Calculated properties

[PBEsol] NaLiV₂Se₃S in C2/m: cell volume per atom = 16.8 A^3/atom
[OFR2] YPb₃ in Pm3̄m: cell volume per atom = 27.8 A^3/atom; vs lab value: volume = 28.05 Å³/atom (diffraction)
[MACE-MPA-0 (machine-learned potential)] Fe3Pt6MnNi2 in C2/m (remark: not the ground state): cell volume per atom = 14.0 A^3/atom
[PBEsol] ScPt2Si in Cmcm: cell volume per atom = 15.6 A^3/atom
[MACE-MPA-0 (machine-learned potential)] CsVCl6 in C2/m (remark: doubtful: it relaxed to a cell whose proportions differ from the given one's by over 8%): cell volume per atom = 33.6 A^3/atom
[r2SCAN] Cu2Al2Se2TeS in P1: cell volume per atom = 22.1 A^3/atom
[HSE06] HfZr₅AlSb₂ in Amm2: cell volume per atom = 21.9 A^3/atom
[PBEsol] Nb₅In₂ in C2/m: cell volume per atom = 18.5 A^3/atom
[PBEsol] Al₂In₂AsSb₃ in C2: cell volume per atom = 30.1 A^3/atom
[HSE06] AgCd₂AlS₄ in Ama2: cell volume per atom = 23.5 A^3/atom
[PBEsol] InGa₃AsSb₃ in Cm: cell volume per atom = 28.5 A^3/atom
[HSE06] Ag3Sn in Cmcm: cell volume per atom = 19.6 A^3/atom; vs lab value: Ag3Sn (Pmmn): volume = 18.49 Å³/atom (diffraction)